First-principles data

| crystal | symmetry | case | theory | remark | result | measured |
|---|---|---|---|---|---|---|
| Re | Fm-3m | - | GGA-PBE | - | density of states within about 0.2 eV of the Fermi energy 0.870 states/eV per atom; average electron speed at the Fermi level 7.164 10⁵ m/s; arithmetic mean of the Voigt and Reuss shear moduli 179.3 GPa; polycrystalline Young's modulus (Hill) 463.5 GPa; elastic constant C11 558.1 GPa; elastic constant C12 278.7 GPa | Re (P63/mmc): Young's modulus 463 GPa; Re (hcp (A3), P63/mmc): shear modulus 180.44 GPa |
| aluminum (Al) | - | - | revTPSS | - | density of states within about 0.2 eV of the Fermi energy 0.388 states/eV per atom; average electron speed at the Fermi level 14.82 10⁵ m/s | - |
| AsMn2O6Sb | R3m | (0001) in-plane biaxial strain of +3%, no out-of-plane cell relaxation | GGA-PBE | - | density of states within about 0.2 eV of the Fermi energy 0.164 states/eV per atom; degree of spin polarisation around EF 100 %; maximum spin magnetic moment on a single atom 3.779 μB; mean in-plane stress σ∥ (positive = tensile) 7.056 GPa | - |
| ReS2Se2W | - | ultrathin sheet | MS2 | - | density of states within about 0.2 eV of the Fermi energy 0.470 states/eV per atom | - |
| GeNi4Si3 | Pm | ε_biax = +1.6% in the (001) plane | GGA-PBEsol | - | density of states within about 0.2 eV of the Fermi energy 0.281 states/eV per atom | - |
| NbS5SeW2 | - | ultrathin sheet, uniaxial ε = +3% along the shortest lattice translation | GGA-PBEsol | - | density of states within about 0.2 eV of the Fermi energy 0.328 states/eV per atom | - |
| ZrWN2 | R-3m | at 10 GPa | rSCAN | - | density of states within about 0.2 eV of the Fermi energy 0.430 states/eV per atom; average electron speed at the Fermi level 6.335 10⁵ m/s | - |
| ZrTiNbN3 | Imm2 | - | r2SCAN meta-GGA | - | density of states within about 0.2 eV of the Fermi energy 0.388 states/eV per atom | - |
| C2CrMoS2 | P2/m | - | r2SCAN meta-GGA | - | density of states within about 0.2 eV of the Fermi energy 0.448 states/eV per atom | - |
| AgAsSe2 | R-3m | - | GGA-PBE | - | density of states within about 0.2 eV of the Fermi energy 0.106 states/eV per atom | - |
| Mn2Fe2PtNi5 | P4mm | -0.5% uniaxial strain along [001] | r2SCAN+rVV10 | - | density of states within about 0.2 eV of the Fermi energy 0.732 states/eV per atom; degree of spin polarisation around EF -60.75 %; maximum spin magnetic moment on a single atom 3.660 μB | - |
| AgSbSeTe | R3m | - | GGA-PBEsol | doubtful | density of states within about 0.2 eV of the Fermi energy 0.184 states/eV per atom | - |